Formula	Symmetry	System	Method	Remark	Result	experiment
rhombohedral CaCdBr₂	R-3m, No. 166	-	DFT-LDA	-	mean electron mass 0.34 electron masses	-
MgCu2SiS4	I-42m	-	mBEEF	-	calculated band gap 2.36 eV	MgCu2SiS4 (Pmn21): band gap 3.2 eV (powder, UV/Vis/NIR diffuse reflectance)
tetragonal LiY₂AuO₂Te₂	P-4m2, No. 115	+0.8% uniaxial strain parallel to [100]	HSE06 hybrid DFT	-	lattice constant c 9.683 Å; density 7.025 g/cm³; mean distance to the nearest neighbour 2.530 Å; shortest distance from Li to its first shell of neighbours 2.800 Å; longest distance from Li to its first shell of neighbours 2.857 Å; mean transverse strain -0.222 %	-
orthorhombic GeS	Pnma	-	DFT-LDA	doubtful: it relaxed to a cell whose proportions differ from the given one's by over 8%	volume 19.1 Å³ per atom	volume 20.48 Å³/atom (diffraction)
CsLiTeCl6	P312	-	DFT (PBEsol)	-	mean electronic relative permittivity 3.080; long-wavelength refractive index (mean over directions) 1.755; birefringence (extraordinary less ordinary index) -0.128	-
cubic TiIrZnAl	F-43m, No. 216	-	TASK	-	mean electron mass 1.18 electron masses	-
monoclinic Ag₂ZnSiSe₂S₂	Pc, No. 7	-	r2SCAN meta-GGA	-	mean electronic relative permittivity 6.318; long-wavelength refractive index (mean over directions) 2.514	-
rhombohedral ordered Cs₁.₅Li₁.₅P	R-3m, No. 166	-	r²SCAN+D3(BJ)-ATM	-	volume 31.4 Å³ per atom	-
GaBAs2	R3m	at 7.5 GPa	PBEsol on HSE06 bands with spin–orbit coupling	-	electron mobility at 300 K (mean over directions) 426.0 cm²/(V s); electron mobility at 300 K (in the basal plane) 403.1 cm²/(V s); electron mobility at 300 K (along c) 471.9 cm²/(V s); hole mobility at 300 K (mean over directions) 1367 cm²/(V s); hole mobility at 300 K (in the basal plane) 1755 cm²/(V s); hole mobility at 300 K (along c) 591.7 cm²/(V s)	-
hexagonal ScW₂B₆	P6/mmm, No. 191	-	r2SCAN meta-GGA	-	density 9.883 g/cm³; mean distance to the nearest neighbour 1.978 Å; lattice constant a 5.312 Å; lattice constant c 3.283 Å; mean distance from the W site to its 12 nearest neighbours 2.412 Å	-
orthorhombic Al₃B₂As₅	Imm2, No. 44	-	r²SCAN+rVV10	-	energy of formation -0.25 eV per atom	-
tetragonal LaCu₂Ga₂	I4/mmm, No. 139	-	revTPSS	doubtful: it includes the strain energy of another functional's geometry	energy of formation -0.44 eV per atom	-